{"formula": "Al3InSb4", "sg": "P-43m", "xc": "AM05", "remark": "doubtful: it includes the strain energy of another functional's geometry", "energy of mixing from InSb and AlSb in the F-43m structure [meV/atom]": 6.382}
{"formula": "Al8P6SbAs", "sg": "R3m", "xc": "PET-OMAD-S (machine-learned potential)", "formation energy [eV per atom]": -0.47}
{"formula": "NbZrZn2", "sg": "Cmm2", "xc": "PBEsol", "volume [Å³ per atom]": 16.5}
{"formula": "GaTe", "case": "sheet", "xc": "RPBE", "ionization energy [eV]": 5.12}
{"formula": "RhGe(001) slab", "sg": "Pnma", "case": "film thickness 6.5 Å", "xc": "r²SCAN+SOC", "work function [eV]": 4.75}
{"formula": "SnPtS4", "sg": "P2/m", "xc": "HSE06@PBE", "computed band gap [eV]": 1.33}
{"formula": "GaAl2B3N6", "sg": "Cm", "xc": "PBEsol", "lattice constant a [Å]": 10.57, "lattice constant b [Å]": 2.828, "lattice constant c [Å]": 6.834}
{"formula": "Sn3Si4Ge", "sg": "Cm", "xc": "r2SCAN", "mean distance from Ge to its 4 nearest neighbours [Å]": 2.514, "mean distance from Si to its 4 nearest neighbours [Å]": 2.510}
{"formula": "CoRh(110) slab", "sg": "P4/mmm", "case": "film thickness 7.5 Å", "xc": "PBE", "density of states within about 0.2 eV of the Fermi level [states/eV per atom]": 1.653, "spin polarisation near the Fermi level [%]": -21.50, "largest spin moment on one atom [μB]": 1.863}
{"formula": "La2GaAl2As", "sg": "Imm2", "xc": "PBEsol", "formation energy [eV per atom]": -0.75}
{"formula": "R8 Sn(11-20) slab", "case": "H-capped slab of thickness 12.7 Å", "xc": "RPBE+D3", "remark": "doubtful: the gap is so narrow that the bands may be crossed or inverted", "computed band gap [eV]": 0.13, "observed": "bulk Sn (α, Fd-3m): band gap 0.0 eV (300 K)"}
{"formula": "In2AlPAs2", "sg": "Cm", "xc": "PBE", "lattice constant a [Å]": 13.92, "lattice constant b [Å]": 4.212, "lattice constant c [Å]": 5.954}
{"formula": "Sn2SeTe(11-20) slab", "sg": "R-3m", "case": "film thickness 8.6 Å", "xc": "SevenNet-l3i5 (machine-learned potential)", "surface energy [J/m²]": 0.18}
{"formula": "BaCd2CTe(11-20) slab", "sg": "P3m1", "case": "film thickness 4.4 Å", "xc": "PBE", "computed smallest direct gap [eV]": 0.795}
{"formula": "corundum-type Ti2O3", "sg": "R-3c", "xc": "CHGNet 0.3.0 (machine-learned potential)", "volume [Å³ per atom]": 10.6, "observed": "volume 10.53 Å³/atom (diffraction)"}
{"formula": "InGaNAs(11-20) slab", "sg": "P3m1", "case": "film thickness 3.8 Å", "xc": "PBEsol", "electron affinity [eV]": 3.61}
{"formula": "FeCoNi2B4", "sg": "Pm", "case": "Mn substituting for Fe, 1 in 4", "xc": "RPBE", "remark": "doubtful: it includes the strain energy of another functional's geometry", "substitution energy [eV]": -0.15}
{"formula": "VPt3(111) slab", "sg": "Pm-3m", "case": "film thickness 6.7 Å", "xc": "PBEsol", "work function [eV]": 5.36}
{"formula": "Ba4ZrSnTi2O12", "sg": "Pmm2", "xc": "rigid-ion Morse (force field)", "remark": "doubtful", "transverse speed of sound in a polycrystal [km/s]": 3.866, "elastic Debye temperature [K]": 535.2}
{"formula": "Na3Li3Cl4I2", "sg": "P2/m", "xc": "PET-MAD-S 1.6+D3(BJ) (machine-learned potential)", "volume [Å³ per atom]": 22.1}
{"formula": "HfTiO4", "sg": "C2/m", "case": "(100) surface, 6.1 Å film", "xc": "PBE", "surface energy [J/m²]": 1.42}
{"formula": "In2GaAs2Sb", "sg": "P3m1", "case": "Hg substituting for Ga, 1 in 4", "xc": "PBEsol", "substitution energy [eV]": 0.67}
{"formula": "InGaAlP3(010) slab", "sg": "Cm", "case": "film thickness 6.0 Å", "xc": "MS2", "ionization energy [eV]": 5.69}
{"formula": "rutile (TiO2)", "case": "(100) surface, film thickness 11.5 Å", "xc": "RPBE", "remark": "doubtful: it includes the strain energy of another functional's geometry", "surface energy [J/m²]": 0.37, "observed": "TiO2 (rutile, P42/mnm): mean surface energy 2.2 J/m² (surface enthalpy)"}
{"formula": "SbI3Cl8", "sg": "P-1", "xc": "r²SCAN+D3(BJ)-ATM", "formation energy [eV per atom]": -0.67}
{"formula": "NaGaTe2(101) slab", "sg": "I4/mcm", "case": "film thickness 15.5 Å", "xc": "r2SCAN", "computed smallest direct gap [eV]": 1.072}
{"formula": "Co3NiFe4", "sg": "Im-3m", "case": "neutral Ni-site vacancy, simulation box of 32 atoms", "xc": "PBE", "density of states within about 0.4 eV of the Fermi level [states/eV per atom]": 0.806, "spin polarisation near the Fermi level [%]": -60.98, "net spin moment of the cell [μB]": 67.48, "largest spin moment on one atom [μB]": 2.838}
{"formula": "Mg2CdZnO4", "sg": "R3m", "case": "Cu replacing Zn, site fraction 1/4", "xc": "PBE", "lattice constant a [Å]": 3.096, "lattice constant c [Å]": 30.90, "mean distance from the doped site to its 6 nearest neighbours [Å]": 2.181, "change in volume per atom [%]": 0.029}
{"formula": "InAlP2", "sg": "Cm", "xc": "PET-MAD-S 1.6 (machine-learned potential)", "elastic Debye temperature [K]": 373.1}
{"formula": "NiPdSi2", "sg": "Pmn21", "case": "(100) surface, 10.2 Å film", "xc": "AM05", "work function [eV]": 4.55}
{"formula": "GeSi3O8", "sg": "C2/m", "case": "B replacing Si (site 2 of 2), site fraction 1/9", "xc": "PBE", "remark": "doubtful", "net spin moment of the cell [μB]": 0.490, "largest spin moment on one atom [μB]": 0.100}
{"formula": "KAgSb2S4", "sg": "C2", "case": "(100) surface, 17.1 Å film", "xc": "PBE+D4", "remark": "doubtful: it includes the strain energy of another functional's geometry", "surface energy [J/m²]": 0.17}